Simulation summary

BEEF-vdW predicts that a (10-10) slab of Pd-Ni-Sn compound PdNiSn2 (P-3m1, No. 164) (film 6.9 angstroms in thickness) (remark: doubtful: it includes the strain energy of another functional's geometry) has a surface energy of 0.97 J/m2.
r2SCAN+rVV10 predicts that the (110) surface of Cs2KCrBr6 (Fm-3m) (11.8 Å film) has a net moment of 0.30 μB/atom.
HSE06 predicts that the Y-Sc-Al compound Y3ScAl4 (P4/mmm, No. 123) has a density of states within about 0.2 eV of the Fermi level of 0.271 states/eV per atom.
PBEsol gives the (100) surface of BeCdSe2 (Pmn21) (5.8 Å film) an ionization energy of 5.94 eV.
MS0 predicts that Br substituting for Se in Y8CuTe4Se3 (R-3m, No. 166) (1 in every 6 substituted) has a density of states within about 0.4 eV of the Fermi level of 0.459 states/eV per atom.
DD-RSH-CAM gives Cr substituting for Hf in cubic Hf3N4 (I-43d) (1 in 12) a theoretical widest gap near the Fermi level of 0.738 eV, a theoretical gap between filled and empty levels of 0.349 eV, a net spin moment of the cell of 2 μB and a largest spin moment on one atom of 2.764 μB. As measured, undoped Hf3N4 (I-43d) has a band gap of 1.8 eV (at an unstated temperature, by x-ray absorption and emission).
r²SCAN gives Pd2AgSe4 (palladium silver selenide) (I41/amd, No. 141) a density of states within about 0.4 eV of the Fermi level of 0.477 states/eV per atom.
PET-OMat-S+D3(BJ) (machine-learned potential) gives Br substituting for S (next to 1 Zn) in Zn2In2S5 (zinc indium sulfide) (R3m, No. 160) (1 in every 20 substituted) a substitution energy of 0.08 eV.
PBEsol predicts that a (001) film of PbCl2 (about 9 Å thick, with F for the outermost Cl) has a theoretical smallest direct gap of 3.852 eV.
r²SCAN predicts that neutral O in an interstitial position in ScCuZrSe4 (scandium copper zirconium selenide) (Imma, No. 74) (28-atom host supercell) has a theoretical widest gap near the Fermi level of 0.266 eV and a theoretical gap between filled and empty levels of 0.266 eV.
PBEsol predicts that P substituting for O (3-fold site) in fergusonite LuNbO4 (C2/c, No. 15) (1 in every 16 substituted) has a net spin moment of the cell of 1 μB and a largest spin moment on one atom of 0.342 μB.
HSE06 predicts that chalcopyrite MgSiP2 has a theoretical widest gap near the Fermi level of 2.024 eV and a theoretical gap between filled and empty levels of 2.024 eV. In experiments on MgSiP2 (I-42d), the band gap is 2.34 eV (chalcopyrite, UV-vis-NIR transmittance).
MACE-MPA-0 (machine-learned potential) predicts that Ti2VTa2C5 (titanium vanadium tantalum carbide) (Cm, No. 8) has a volume of 10.3 Å³/atom.
rVV10 predicts that I substituting for Te (site 1 of 2) in Pt4SSe5Te2 (P3m1) (1 in 6) has a substitution energy of 0.27 eV.
LDA gives C substituting for O in Zr6NO (R32, No. 155) (1 in every 4 substituted) (remark: doubtful: it includes the strain energy of another functional's geometry) a substitution energy of 4.82 eV.
PBEsol predicts that B19 WIr (Pmma) has a theoretical band gap of 0.00 eV.